First-principles data

Zr4Co7Ge6 (zirconium cobalt germanide) in Im-3m, -1.6% (001) biaxial strain
functional: DFT-PBEsol
DOS within ~0.4 eV of EF: 0.479 states/eV per atom
strain-induced change in total energy: 7.740 meV/atom
average in-plane normal stress (+ tensile, − compressive): -5.757 GPa

MoTe2 (molybdenum telluride), sheet
functional: HSE06@PBE
electron affinity: 3.3 eV

Co-Cu-Al compound CoCuAl4 in P4/mmm
functional: PET-OMat-S (machine-learned potential)
atomic volume: 16 Å3/atom

3C-SiC
functional: PET-OMat-S (machine-learned potential)
bulk modulus B: 211 GPa
measured: bulk modulus 210 GPa (β (cubic))

K2PdC2 (potassium palladium carbide) in P-3m1, lattice parameters set to Rb2PdC2 values
functional: DFT-PBEsol
calculated energy gap: 1.2 eV
measured: K2PdC2 (P-3m1): optical gap 2.55 eV (at the absorption edge's inflection point, at an unstated temperature, by diffuse reflectance, on a powder)

In2SeS, sheet
functional: DFT-HSE06
remark: doubtful
IP: 6.8 eV

PbZnTiS4 (lead zinc titanium sulfide) in R3m
functional: DFT (LDA)
DOS within ~0.2 eV of EF: 0.430 states/eV per atom
maximum local spin moment: 0.000 μ_B

C in Fd-3m, [001] axis strained uniaxially by +3%
functional: DFT-PBEsol
atomic volume: 6 Å3/atom
measured: unstrained C (Fd-3m): volume 5.67 Å³/atom (293 K, diffraction)

W2Se3S, sheet
functional: DFT-PBEsol
lattice constant a: 3.238 Å
unit-cell parameter b: 5.604 Å
mean NN distance: 2.460 Å
thickness t measured between outermost atomic centres: 3.398 Å
shortest S–X distance (X in the first shell): 2.396 Å
longest S–X distance (X = first-shell neighbor): 2.403 Å

Sc2BaSnO6 (scandium barium tin oxide) in R3
functional: MACE-MPA-0 (machine-learned potential)
wavenumber of the lowest-lying optical phonon at the Brillouin zone centre (negative if imaginary): 92.94 cm⁻¹

GeTiCSn in Pmm2, lattice parameters set to GeSiCSn values
functional: DFT-PBEsol
DOS within ~0.2 eV of EF: 0.457 states/eV per atom
mean magnitude of the group velocity on the Fermi surface: 5.200 10⁵ m/s

ScAl3N4 (scandium aluminum nitride) in Cm
functional: DFT (LDA)
calculated energy gap: 3.9 eV

A15 Cr3Ge, (001)-plane biaxial strain: +2%, cell clamped out of plane
functional: DFT-PBE
DOS within ~0.2 eV of EF: 0.828 states/eV per atom
strain-induced change in total energy: 14.61 meV/atom
average in-plane normal stress (+ tensile, − compressive): 10.08 GPa

TaSi5C6 in Pm
functional: GFN1-xTB (tight binding)
remark: without LO-TO splitting
highest phonon wavenumber at q = 0 (without LO–TO splitting): 788 cm⁻¹

VTiCN in R3m
functional: DFT-PBEsol
lattice constant a: 2.945 Å
unit-cell parameter c: 14.50 Å
volumetric mass density: 5.709 g cm⁻³
mean NN distance: 2.071 Å
shortest Ti–X distance (X in the first shell): 2.097 Å
longest Ti–X distance (X = first-shell neighbor): 2.110 Å

ilmenite-type MnSnO3
functional: DFT-PBE
formation energy from the elements: -1.5 eV atom⁻¹

Sc4GaN5 in R-3m
functional: PET-MAD-S 1.6 (machine-learned potential)
elastic modulus C44: 121.3 GPa
ν_VRH: 0.234
longitudinal sound speed in the polycrystalline material: 8.997 km/s
transverse sound velocity vt of the polycrystalline aggregate: 5.302 km/s
θD from the mean sound velocity: 789.7 K

Mn3CuP2O9 in P-1
functional: PBE+U
formation energy from the elements: -2.3 eV atom⁻¹

cubic double perovskite Sr2CrReO6, +3% (111) biaxial strain
functional: CHGNet 0.3.0 (machine-learned potential)
strain-induced change in total energy: 12.99 meV/atom
average in-plane normal stress (+ tensile, − compressive): 5.623 GPa

NaBaNbBiO6 in F-43m, at 16 GPa
functional: DFT-r2SCAN
DOS within ~0.2 eV of EF: 0.154 states/eV per atom

K3Cl2I in P-6m2, under 2 GPa pressure
functional: DFT (LDA)
change in cell volume: -7.782 %

Cd2HgS2Se in Imm2
functional: Stillinger-Weber (force field)
remark: without LO-TO splitting
highest phonon wavenumber at q = 0 (without LO–TO splitting): 372 cm⁻¹

CuInO2 in P63/mmc, on the lattice of CuScO2
functional: DFT-HSE06
calculated energy gap: 2.1 eV

VFe3N (vanadium iron nitride) in P4/mmm, -1% (110) biaxial strain
functional: MACE-MPA-0 (machine-learned potential)
atomic volume: 11 Å3/atom